DFT results

crystal	symmetry	system	method	remark	result	observed
magnesium mercury sulfide (Mg₅HgS₆)	#156	-	DFT-PBEsol	-	computed direct band gap 1.409 eV	-
palladium titanium germanide (PdTiGe)	#129	-	SevenNet-l3i5 (machine-learned potential)	-	ΔHf -0.50 eV atom⁻¹	-
buetschliite (C₂CaK₂O₆)	-	uniaxial strain ε = +4.5% along [1-100]	MACE-MPA-0+D3(BJ) (machine-learned potential)	-	volume 14.2 A^3/atom	unstrained C2CaK2O6 (R-3m): volume 13.76 Å³/atom (diffraction)
chromium tungsten molybdenum nitride (Cr₂WMoN₄)	#164	P3m1 site ordering, fraction of unlike pairs = 18%	DFT-PBE	-	volume 9.2 A^3/atom	-
zincblende BP	-	uniaxial strain ε = -1% along [110]	DFT-PBE	without LO-TO splitting	highest Γ-point phonon frequency 812 cm^-1	unstrained BP (zinc blende, F-43m): highest zone-centre phonon 794 cm⁻¹ (300 K, Raman scattering)
Ag2CuAl	I-4m2	-	DFT-PBEsol	-	lowest optical-branch frequency at the BZ center (negative for an imaginary mode) 111.4 cm^-1	-
scandium indium aluminum oxide (ScIn₂AlO₆)	#146	-	hybrid DFT (HSE06)	-	computed direct band gap 3.957 eV	-
TiTaCo6	P4/mmm	+1.2% uniaxial strain along [100]	DFT (LDA)	-	volume 11.0 A^3/atom	-
Ge₂STe	#160	biaxial ε∥ = +1.5%, (10-10) plane	HSE06@PBE	-	computed direct band gap 0.609 eV	-
cadmium zinc sulfide (CdZnS₂)	#156	uniaxial strain ε = +1% along [11-20]	Stillinger-Weber (force field)	-	energy difference ΔE with respect to the unstrained lattice 0.759 meV/atom; uniaxial tensile stress (negative in compression) 1.101 GPa	-
NaYBi6	P4/mmm	at 4.5 GPa	DFT-PBE	-	density of electronic states g(E) within roughly 0.2 eV on either side of the Fermi level 0.445 states/eV per atom	-
intermetallic LaIr₃	#166	under an applied pressure of 16 GPa	vdW-DF-cx	-	density of electronic states g(E) within roughly 0.4 eV on either side of the Fermi level 0.872 states/eV per atom	-